Fe2P2O7 (C2/m)
functional: DFT-PBEsol
largest on-site spin moment: 3.602 μB

Mn4AlFeCo2C8 (C2)
functional: DFT-HSE06
remark: doubtful
largest on-site spin moment: 3.237 μB
mixing energy relative to Mn2FeCoC4 and Mn2AlCoC4 in the I-4 structure: 15.77 meV per atom

RbMoPO5Cl (P4/nmm), (100) surface, 6.5 Å film
functional: DFT-PBEsol
largest on-site spin moment: 0.371 μB

NpO5Se, 2D sheet
functional: mBEEF
largest on-site spin moment: 1.064 μB

Ta2VO6 (P42/mnm)
functional: GAM
remark: not the ground state
largest on-site spin moment: 2.464 μB

Cu2NiGeO5 (C2/m)
functional: DFT-HSE06
largest on-site spin moment: 1.734 μB

CoHO2(11-20) (R-3m, no. 166), 11.4 Å thick
functional: DFT-HSE06
largest on-site spin moment: 2.931 μB

LiNbO3-type zinc metagermanate (R3c, no. 161), Fe at the Zn position, substitution level 1/8
functional: DFT-r2SCAN
largest on-site spin moment: 3.547 μB

MnN (manganese mononitride) (Fm-3m, no. 225)
functional: HISS
remark: not the ground state
largest on-site spin moment: 3.635 μB
experiment: MnN (theta-MnN, tetragonally distorted NaCl type, I4/mmm): ordered moment 3.3 μB (for Mn, 300 K, neutron powder diffraction)

Ag2Cr2MnS6(010) (C2/m, no. 12), 5.1 Å thick
functional: r²SCAN+rVV10
remark: doubtful: the run may have ended in a false, metastable or unconverged electronic or spin state
largest on-site spin moment: 3.399 μB

delafossite CuLaO2, W at the La position, substitution level 1/8
functional: DFT-r2SCAN
remark: doubtful
largest on-site spin moment: 1.751 μB

alpha-manganese(IV) oxide(110), 20.6 Å thick
functional: HISS
remark: not the ground state
largest on-site spin moment: 2.803 μB

1:2 ordered perovskite barium magnesium tantalum oxide, Mo at the Ta position, substitution level 1/6
functional: DFT-r2SCAN
remark: doubtful: differences from other cells or methods may come from unequal k-meshes, smearings or other settings
largest on-site spin moment: 0.541 μB

Cr2Se2ClI (Pmm2)
functional: rVV10
largest on-site spin moment: 2.919 μB

BaCrS2 (P4/nmm, no. 129)
functional: DFT-r2SCAN
largest on-site spin moment: 3.383 μB

CrLaS3 (Pnma, no. 62)
functional: GAM
largest on-site spin moment: 3.195 μB

F8NiY2(110) (C2/m, no. 12), 16.5 Å thick
functional: SOGGA
largest on-site spin moment: 1.692 μB

Fe6Ga2N (P4/mmm)
functional: DFT-HSE06
largest on-site spin moment: 2.979 μB

SrRuAlO6 (P312), (11-20) surface, 10.0 Å film
functional: DFT-r2SCAN
largest on-site spin moment: 1.094 μB

CuF6Pt (P-1, no. 2)
functional: DFT-r2SCAN
largest on-site spin moment: 0.782 μB

ordered Ta2Mo0.5W0.5O6 (C2/m, no. 12)
functional: DFT-r2SCAN
largest on-site spin moment: 1.959 μB

Cl6K2MnNa (I4/m, no. 87)
functional: DFT-PBEsol
largest on-site spin moment: 3.548 μB

C2MnO6 (R-3, no. 148), 2D sheet, 4 monolayers
functional: rVV10
largest on-site spin moment: 2.567 μB

Cr2O6Re(001) (P42/mnm, no. 136), 9.0 Å thick
functional: DFT-PBEsol
largest on-site spin moment: 2.166 μB